{"compound": "monoclinic Ca2AlSn3Ge4", "space_group": "Cm", "method": "PBEsol", "DOS within ~0.4 eV of EF [states/eV per atom]": 0.228, "maximum zone-centre phonon frequency ω_max of the modelled cell [1/cm]": 241.8}
{"compound": "monoclinic calcium diantimonide", "space_group": "P2_1/m", "method": "HISS", "remark": "doubtful: it relaxed to a cell whose proportions differ from the given one's by over 8%", "calculated bandgap energy [eV]": 0.0, "measured": "band gap 0 eV (a metal, no gap)"}
{"compound": "orthorhombic MgCd2SSe2", "space_group": "Immm", "method": "PET-MAD-S 1.6 (machine-learned potential)", "lowest zone-center optical phonon frequency (negative if imaginary) [1/cm]": 67.77}
{"compound": "RuRh2Pt", "space_group": "I-4m2", "method": "LDA", "DOS within ~0.2 eV of EF [states/eV per atom]": 1.145, "average vF [10⁵ m/s]": 4.602}
{"compound": "VPt", "space_group": "P4/mmm", "system": "+1% biaxial strain in the (001) plane", "method": "MEAM (force field)", "remark": "without LO-TO splitting", "maximum zone-center phonon frequency (no LO-TO splitting) [1/cm]": 498}
{"compound": "tetragonal Mo2RuAl", "space_group": "P4mm", "system": "on the lattice of Mo2RuCu", "method": "PBEsol", "ρ0λ within the basal plane [10⁻¹⁶ Ω m²]": 9.957, "bulk resistivity × MFP, c direction [10⁻¹⁶ Ω m²]": 10.84}
{"compound": "tetragonal LaRu2Si2N", "space_group": "I4/mmm", "system": "+1.5% uniaxial strain along [110]", "method": "r2SCAN", "mean atomic volume [Å³/atom]": 16}
{"compound": "tetragonal Co5Al4Ge", "space_group": "P4/mmm", "system": "+1% uniaxial strain along [001]", "method": "r2SCAN+rVV10", "magnetic moment per atom [μB/atom]": 0.2}
{"compound": "bixbyite gallium oxide", "method": "r2SCAN+D3(BJ)", "lowest zone-center optical phonon frequency (negative if imaginary) [1/cm]": 146.2, "mean high-frequency relative permittivity": 3.901, "directionally averaged long-wavelength refractive index": 1.975, "birefringence (ne − no)": 0.000, "measured": "Ga2O3 (C2/m): refractive index 1.93; Ga2O3 (β, C2/m): electronic permittivity 3.6"}
{"compound": "Y3As2Bi", "space_group": "P-3m1", "system": "-0.8% biaxial strain in the (0001) plane", "method": "PET-OMat-S (machine-learned potential)", "mean atomic volume [Å³/atom]": 27}
{"compound": "orthorhombic ScZnRhO4", "space_group": "Imma", "system": "+1.5% biaxial strain in the (100) plane, other dimensions held", "method": "r2SCAN", "avg. NN distance rNN [Å]": 2.025, "shortest Rh–neighbor distance in the first coordination shell [Å]": 2.084, "longest Rh–X distance (X = first-shell neighbor) [Å]": 2.086}
{"compound": "orthorhombic Hf6CuAg5", "space_group": "Cmm2", "method": "LDA", "DOS within ~0.4 eV of EF [states/eV per atom]": 0.517}
{"compound": "orthorhombic ordered In0.8Ga0.2As0.2Sb0.8", "space_group": "Imm2", "system": "+1.2% biaxial strain in the (001) plane", "method": "r2SCAN", "mean atomic volume [Å³/atom]": 33}
{"compound": "cubic Rb2PbZnF6", "space_group": "Fm-3m", "method": "PBEsol", "remark": "without LO-TO splitting", "maximum zone-center phonon frequency (no LO-TO splitting) [1/cm]": 475}
{"compound": "Li4CuNCl2", "space_group": "Immm", "method": "LDA", "mean atomic volume [Å³/atom]": 15}
{"compound": "cubic SrCaAuBi", "space_group": "F-43m", "method": "BEEF-vdW", "remark": "without LO-TO splitting", "maximum zone-center phonon frequency (no LO-TO splitting) [1/cm]": 135}